cubic TaV4Mo [F-43m, no. 216], Fe substitutional on vanadium, on 1 of 16 sublattice sites
functional: PBEsol
remark: doubtful: the average over energy may be far from the value at the Fermi level itself, and can even change the other way
mean density of states in a window of roughly ±0.4 eV centred on E_F: 0.659 states/eV per atom

Ga2AlP3 [I-4m2], (100) surface, 5.8 Å film
functional: PBEsol+D3(BJ)
valence band maximum below the vacuum level: 5.5 eV

monoclinic SiGe7 [Cm, no. 8]
functional: r²SCAN
mean density of states in a window of roughly ±0.4 eV centred on E_F: 0.034 states/eV per atom

4H-SiC [P63mc]
functional: HSE06
theoretical bandgap: 3.2 eV
expt.: band gap = 3.1 eV (4H, 298 K)

orthorhombic MgAl2 [Cmmm, no. 65]
functional: r2SCAN+rVV10
mean density of states in a window of roughly ±0.4 eV centred on E_F: 0.387 states/eV per atom

InTeI, Sb substitutional on Te in a sheet, doped with 25% antimony
functional: PBE
unit cell dimension a: 7.695 Å
separation of the outermost nuclei along the surface normal: 4.905 Å
⟨d_NN⟩ (dopant site, 3-fold coordination): 2.940 Å
ΔA_atom/A_atom: -1.026 %

CdI2-type HfSe2, sheet, 3 ML
functional: PBE0@PBE
valence band maximum below the vacuum level: 6.3 eV

cubic Pb4Te3S [Pm-3m, no. 221]
functional: PBEsol
atomic volume: 32 Å^3/atom

hexagonal MgZnSe2 [P63mc, no. 186], (10-10) slab, 10.8 Å thin film
functional: HSE06@PBE
electron affinity: 3.8 eV

MnTiO3-II
functional: TPSS
largest atomic spin magnetic moment: 4.187 μB
expt.: ordered moment = 3.9 μB (for Mn, 2 K, neutron diffraction)

rhombohedral In2PAs [R3m, no. 160], (11-20) slab, 6.4 Å thin film
functional: PBE+D3(BJ)
theoretical bandgap: 0.6 eV

trigonal Ga2AlAs3 [P3m1, no. 156], (11-20) slab, 6.1 Å thin film
functional: PBE
valence band maximum below the vacuum level: 5.1 eV

zinc-blende AlAs [F-43m, no. 216]
functional: PBEsol
atomic volume: 23 Å^3/atom
expt.: volume = 22.67 Å³/atom (diffraction)

In2AlP3 [Imm2]
functional: PBEsol
theoretical bandgap: 1.1 eV

monoclinic InGaSeTe [Cm, no. 8], sheet, 1 ML
functional: HSE06@PBE
electron affinity: 3.9 eV

γ-InSe [R3m], sheet, 1 layer
functional: PBE0@PBE
theoretical bandgap: 3.0 eV
expt.: InSe (R3m): band gap = 1.48 eV (nanostructure, 5 layers, 300 K, Photoluminescence)